Simulation summary

rhombohedral TiVO3 [R3c] was studied in DFT-PBE (remark: not the ground state), where its average volume per atom equals 10 Å^3/atom.

tetragonal Sr2TiRuO6 [P4/mmm] (P = 4 GPa) was studied in DFT-PBE, where its average volume per atom equals 12 Å^3/atom.

Within PET-OMAD-S+D3(BJ) (machine-learned potential), nevskite (bismuth monoselenide) (biaxially strained by +0.5% in the (0001) plane) is found to have an average volume per atom of 27 Å^3/atom. Experimentally, unstrained BiSe (Fm-3m) has a volume of 26.87 Å³/atom (diffraction).

LiLaPbP2 [Pmmm] (+1.5% uniaxial strain along [100]) was studied in DFT-PBE, where its average volume per atom equals 22 Å^3/atom.

HfWO4 [P4/mmm] was studied in DFT-PBEsol, where its average volume per atom equals 10 Å^3/atom.

hexagonal SbNbBi2F2 [P-6m2] was studied in PBE+D3(BJ), where its average volume per atom equals 20 Å^3/atom.

Within DFT-PBE, rhombohedral Pd3Cu3Al2 [R-3m] (P = 4 GPa) is found to have an average volume per atom of 13 Å^3/atom.

MnFe3 [P-6m2] was studied in SevenNet-0 (machine-learned potential), where its average volume per atom equals 11 Å^3/atom.